r2SCAN meta-GGA gives tetragonal U2Pd2Sn (P4/mbm) a site magnetic moment (max.) of 2.35 μ_B, a magnetisation μ0M of 0.00 T, an absolute spin polarisation at the Fermi level of 0.0 % and a ferromagnetic stabilization energy relative to the lowest competing magnetic order of -25 meV per magnetic atom. Measurements on it find an ordered moment of 2 μB (for U, 10 K, neutron diffraction).